Calculated properties

| crystal | symmetry | method | cell volume per atom [Å^3/atom] | observed |
|---|---|---|---|---|
| NaLiCr2S4 | Imma | r2SCAN | 16.7 | - |
| TiNiP | Pnma | PBE | 12.5 | - |
| Cs$_3$Cr$_3$Bi$_7$As$_2$ | Cm | r2SCAN | 36.9 | - |
| monoclinic Li$_2$MnO$_3$ | - | r²SCAN+U | 8.2 | volume 8.24 Å³/atom (diffraction) |